Computed values

According to DFT (PBEsol), the (001) surface of cubic tantalum carbide (thickness t = 6.7 Å) has an E_vac − EF of 3.59 eV. In the lab, it shows a work function of 4.3 eV ((001) face, experiment quoted from Aizawa). At the rev-vdW-DF2 level, the (10-10) surface of alpha-Ta2C in P-3m1 (5.4 Å film) shows an E_vac − EF of 3.94 eV. According to DFT (r2SCAN), the (111) surface of rhodium (Rh) (thickness t = 6.6 Å) has an E_vac − EF of 5.04 eV. Experiment gives it a work function of 5.4 eV (fcc, (111) face). At the DFT (r2SCAN) level, the (100) surface of beta-strontium disilicide in I4_1/amd (thickness t = 4.4 Å) shows an E_vac − EF of 2.81 eV. At the DFT (PBEsol) level, the (001) surface of Ag2In5 in C2/m (thickness t = 7.1 Å) shows an E_vac − EF of 4.21 eV. According to DFT (PBE), a 2D slab of HfSTe (remark: doubtful) has an E_vac − EF of 4.77 eV. According to DFT-LDA, Sb substituting for S in a sheet of GeS (25% Sb) has an E_vac − EF of 4.57 eV. At the DFT (PBE) level, a 2D slab of Ta2SiS2 in R-3m (thickness of 2 layers) shows an E_vac − EF of 5.08 eV. At the DFT (PBEsol) level, the (110) surface of nickel (Ni) (thickness t = 7.3 Å) shows an E_vac − EF of 4.59 eV. Measurements on it find a work function of 5.04 eV (fcc, single crystal, (110) face, photoemission). According to DFT (PBEsol), Cl substituting for S in a sheet of MoS2 (12.5% Cl) (remark: doubtful) has an E_vac − EF of 4.09 eV. According to AM05, the (110) surface of B2 RuAl in Pm-3m (8.4 Å film) has an E_vac − EF of 4.53 eV. According to DFT (PBE), the (110) surface of FeCu3 in P4/mmm (thickness t = 3.6 Å) has an E_vac − EF of 4.58 eV. According to optB86b-vdW, the (100) surface of SiC in Ama2 (7.2 Å film) has an E_vac − EF of 4.75 eV. In the lab, SiC (6H, P63mc) shows a work function of 4.7 eV (300 K, n-type). At the DFT (PBEsol) level, a (001)-cut slab of Sr2CuO4 (approximately 12 Å thick, indexed in the ordered unit cell, with Pb on the outermost Sr sites) shows an E_vac − EF of 4.96 eV. According to DFT (PBE), the (010) surface of orthorhombic nickel germanide in Pnma (thickness t = 5.2 Å) has an E_vac − EF of 4.46 eV. At the DFT (PBEsol) level, the (100) surface of Si3C2Ge in I-4m2 (thickness t = 9.8 Å) shows an E_vac − EF of 4.48 eV.